{"compound": "S", "space_group": "C2/m, No. 12", "method": "HSE06+D3(BJ)", "remark": "without LO-TO splitting", "top optical phonon [cm-1]": 773, "expt.": "S (orthorhombic S8, Fddd): highest zone-centre phonon = 470 cm⁻¹ (powder, Raman)"}
{"compound": "InAgPdNi", "space_group": "Pmmm, No. 47", "method": "DFT (PBEsol)", "remark": "without LO-TO splitting", "top optical phonon [cm-1]": 211}